{"compound": "MgCd2ZnTe4", "space_group": "Cm, #8", "method": "GGA-PBE", "d_min(Cd–first shell) [Å]": 2.842, "maximum distance from Cd to its first-shell neighbors [Å]": 2.863}
{"compound": "Na4MnN2S", "space_group": "P4/mmm, #123", "method": "r²SCAN", "density of states within about 0.2 eV of the Fermi energy [states/eV per atom]": 0.239}
{"compound": "InAsF4", "space_group": "Cmmm, #65", "method": "GGA-PBE", "remark": "doubtful", "hole effective mass mh* harmonically averaged over directions [m_0]": 1.352}
{"compound": "antifluorite dimagnesium plumbide", "method": "GGA-PBE", "remark": "doubtful", "density of states within about 0.2 eV of the Fermi energy [states/eV per atom]": 0.095}
{"compound": "LiInO2 (lithium indate)", "space_group": "P-6m2, #187", "system": "at 4 GPa, starting from the P-6m2 structure", "expt.": "LiInO2 (I41/amd): optical gap = 4.0 eV (from a Tauc plot, at an unstated temperature, by diffuse reflectance, on a powder)", "method": "PBE0@PBE", "theoretical bandgap energy [eV]": 2.6}
{"compound": "InAlO3", "space_group": "Cm, #8", "method": "MACE-MPA-0+D3(BJ) (machine-learned potential)", "lowest optical-branch frequency at the BZ center (negative for an imaginary mode) [cm-1]": 33.64}
{"compound": "CaCu5-type LaCo5", "space_group": "P6/mmm, #191", "system": "+1.5% equibiaxial strain in (0001), other strain components zero", "method": "GGA-PBE", "average distance from each atom to its closest neighbor [Å]": 2.549, "d_min(Co–first shell) [Å]": 2.468, "maximum distance from Co to its first-shell neighbors [Å]": 2.556}
{"compound": "AgMn3F7", "space_group": "Imma, #74", "method": "r²SCAN", "magnetic moment per atom [μB/atom]": 0.0}